{"formula": "ordered Sn0.25Si0.75", "sg": "Fmm2, #42", "xc": "r2SCAN", "computed band gap [eV]": 0.29}
{"formula": "chalcopyrite CuGaTe2", "xc": "PBEsol", "computed band gap [eV]": 0.35, "lab value": "band gap 1.23 eV (chalcopyrite)"}
{"formula": "Li8SeO3", "sg": "Pm-3m, #221", "xc": "PBEsol", "computed band gap [eV]": 2.65}
{"formula": "bromellite (BeO)", "case": "under 10 GPa pressure", "xc": "HSE03", "computed band gap [eV]": 9.73, "lab value": "BeO (wurtzite, P63mc) at ambient pressure: band gap 10.6 eV"}
{"formula": "Cs2GeF6", "sg": "Fm-3m, #225", "xc": "HSE06@PBE", "computed band gap [eV]": 8.69}
{"formula": "bcc Mo", "xc": "PW91+SOC", "computed band gap [eV]": 0.00, "lab value": "band gap 0 eV (a metal, no gap)"}
{"formula": "ordered Ga0.5Al0.5N", "sg": "P4/mmm, #123", "case": "under 20 GPa pressure", "xc": "optB88-vdW", "computed band gap [eV]": 1.37}
{"formula": "titanium hafnium carbide Ti2HfC3", "sg": "I4/mmm, #139", "xc": "PBE", "computed band gap [eV]": 0.00}
{"formula": "Sm-type Li", "case": "applied [11-20]–[0001] shear of +2.25%", "xc": "LDA", "computed band gap [eV]": 0.00, "lab value": "unstrained Li (R-3m): band gap 0 eV (a metal, no gap)"}
{"formula": "zinc-blende CdSe", "sg": "F-43m", "xc": "HSEsol", "computed band gap [eV]": 1.41, "lab value": "band gap 1.7 eV (sphalerite, 300 K, direct)"}
{"formula": "lithium zinc phosphide LiZnP", "sg": "F-43m, #216", "case": "under 12 GPa pressure", "xc": "r2SCAN", "computed band gap [eV]": 1.31, "lab value": "LiZnP (F-43m) at ambient pressure: band gap 2.04 eV (direct)"}
{"formula": "CdZnSSe", "sg": "P3m1, #156", "xc": "rSCAN", "computed band gap [eV]": 1.73, "lab value": "Cd0.5Zn0.5S0.5Se0.5 (wurtzite, P63mc): band gap 2.45 eV (film, 300 K, optical transmission)"}